Experimentally, K2ZnSn2Se6 (P4/ncc) has a = 8.151, c = 19.57 Å (293 K, diffraction). GGA-PBE gives K2ZnSn2Se6 (P4/ncc, #130) a unit-cell edge length a of 8.465 Å and a c-axis length of 19.877 Å.
As measured, HfCoSb (F-43m) has a = 6.038 Å. revPBE+D3 gives half-Heusler HfCoSb a unit-cell edge length a of 5.984 Å.
revPBE+D3 predicts that Fe2CoGa (F-43m, #216) has a unit-cell edge length a of 5.653 Å.
In the lab, Ti2GaN (P63/mmc) shows a = 3, c = 13.3 Å. PBE+D3 gives Ti2GaN (P63/mmc, #194) a unit-cell edge length a of 2.975 Å and a c-axis length of 13.181 Å.
In the lab, YAu (Pm-3m) shows a = 3.559 Å (diffraction). r2SCAN+D4 predicts that B2 YAu has a unit-cell edge length a of 3.574 Å.
In the lab, LaCuOSe (P4/nmm) shows a = 4.067, c = 8.797 Å (powder, X-ray diffraction). LAK gives LaCuOSe (P4/nmm) a unit-cell edge length a of 4.102 Å and a c-axis length of 9.047 Å.
GGA-PBEsol gives LaRh (Cmcm, #63) a unit-cell edge length a of 3.929 Å, a b lattice parameter of 11.211 Å and a c-axis length of 4.107 Å.
In experiments on Pr2O3 (P-3m1), a = 3.859, c = 6.008 Å (trigonal). r2SCAN0 predicts that hexagonal Pr2O3 has a unit-cell edge length a of 3.881 Å and a c-axis length of 6.060 Å.
In the lab, NaBa4Sb3O12 (Im-3m) shows a = 8.278 Å (298 K, diffraction). HSE06+D3 gives NaBa4Sb3O12 (Im-3m, #229) a unit-cell edge length a of 8.198 Å.
PBE0 predicts that sphalerite-type CuF has a unit-cell edge length a of 4.864 Å.
Experimentally, YNiSi3 (Cmmm) has a = 3.93, b = 21.021, c = 3.96 Å (single crystal, single-crystal X-ray diffraction, on the paper's own axes). BEEF-vdW predicts that YNiSi3 (Cmmm, #65) has a unit-cell edge length a of 3.937 Å, a b lattice parameter of 21.056 Å and a c-axis length of 3.955 Å.
As measured, Pd3Si (Pnma) has a = 5.735, b = 7.555, c = 5.26 Å (diffraction, on the paper's own axes). GGA-PBE predicts that Fe3C-type Pd3Si has a unit-cell edge length a of 5.873 Å, a b lattice parameter of 7.619 Å and a c-axis length of 5.312 Å.
When BaCuTeF (P4/nmm) is measured, a = 4.43, c = 9.371 Å (cell quoted from ICSD entry 245624). optB86b-vdW predicts that BaCuTeF (P4/nmm, #129) has a unit-cell edge length a of 4.418 Å and a c-axis length of 9.255 Å.
As measured, SrWO4 (I41/a) has a = 5.408, c = 11.932 Å (scheelite). LAK gives scheelite SrWO4 (I41/a, #88) a unit-cell edge length a of 5.457 Å and a c-axis length of 12.033 Å.
In experiments on BaFe12O19 (P63/mmc), a = 5.9, c = 23.22 Å (M-type hexaferrite, powder, X-ray diffraction). r2SCAN meta-GGA gives barium hexaferrite (BaFe12O19) a unit-cell edge length a of 5.870 Å and a c-axis length of 23.106 Å.
Measurements on KNbO3 (Pm-3m) find a = 4.021 Å (cubic perovskite, cubic phase, above Curie temperature). vdW-DF-cx predicts that KNbO3 (Pm-3m, #221) has a unit-cell edge length a of 3.996 Å.
Experimentally, LiBa4Ga5Se12 (P-421c) has a = 13.591, c = 6.515 Å (93 K, diffraction). HSEsol predicts that LiBa4Ga5Se12 (P-421c) has a unit-cell edge length a of 13.555 Å and a c-axis length of 6.481 Å.
When Zr2Ag (I4/mmm) is measured, a = 3.253 Å (C11b). SCAN gives Zr2Ag (I4/mmm) a unit-cell edge length a of 3.271 Å and a c-axis length of 11.861 Å.
DFT-LDA predicts that ScCu2 (I4/mmm, #139) has a unit-cell edge length a of 3.212 Å and a c-axis length of 8.117 Å.
Measurements on NdB6 (Pm-3m) find a = 4.11 Å (CaB6 type (D21)). vdW-DF-cx predicts that NdB6 (Pm-3m, #221) has a unit-cell edge length a of 4.126 Å.
revPBE predicts that Na2CdGe2S6 (Cc, #9) (remark: it relaxed far from the starting structure) has a unit-cell edge length a of 8.166 Å, a b lattice parameter of 12.890 Å, a c-axis length of 12.177 Å and a β of 100.71 deg.
As measured, Gd4GaSbS9 (Aea2) has a = 13.573, b = 13.896, c = 14.098 Å (293 K, diffraction, on the paper's own axes). optB88-vdW predicts that Gd4GaSbS9 (Aea2, #41) has a unit-cell edge length a of 13.637 Å, a b lattice parameter of 13.970 Å and a c-axis length of 14.183 Å.
optB88-vdW gives Na2Zn3(SeO3)4 (C2/c, #15) a unit-cell edge length a of 12.143 Å, a b lattice parameter of 6.700 Å, a c-axis length of 14.783 Å and a β of 90.62 deg.
In experiments on Ag3PO4 (P-43n), a = 6.004 Å (cubic, X-ray diffraction). optB86b-vdW gives body-centered cubic Ag3PO4 a unit-cell edge length a of 6.028 Å.
As measured, NbRh3 (Pm-3m) has a = 3.857 Å (diffraction). DFT-LDA gives L12 NbRh3 a unit-cell edge length a of 3.820 Å.
When Cs2Hg6S7 (P42nm) is measured, a = 13.958, c = 4.159 Å (tetragonal). r2SCAN meta-GGA predicts that Cs2Hg6S7 (P42nm, #102) has a unit-cell edge length a of 14.145 Å and a c-axis length of 4.210 Å.
BEEF-vdW gives Ba2B6O9(OH)4 (P21, #4) a unit-cell edge length a of 6.996 Å, a b lattice parameter of 8.820 Å, a c-axis length of 8.621 Å and a β of 100.98 deg.
In experiments on ScPt (Pm-3m), a = 3.27 Å (CsCl type). r2SCAN+rVV10 predicts that B2 ScPt (Pm-3m, #221) has a unit-cell edge length a of 3.272 Å.
Experiment gives La5Ge3 (P63/mcm) a = 8.96, c = 6.8 Å (hexagonal). r2SCAN+D3 gives La5Ge3 (P63/mcm) a unit-cell edge length a of 8.990 Å and a c-axis length of 6.885 Å.
Experimentally, Nb5Si3 (I4/mcm) has a = 6.583 Å (α, tetragonal). rVV10 gives Nb5Si3 (I4/mcm) a unit-cell edge length a of 6.628 Å and a c-axis length of 11.984 Å.
Experiment gives Ni2MnSn (Fm-3m) a = 6.05 Å (L2_1 Heusler). r2SCAN meta-GGA gives full-Heusler Ni2MnSn a unit-cell edge length a of 6.021 Å.
B3LYP gives Ba3ThSe7 (Imm2) a unit-cell edge length a of 5.942 Å, a b lattice parameter of 12.778 Å and a c-axis length of 9.781 Å.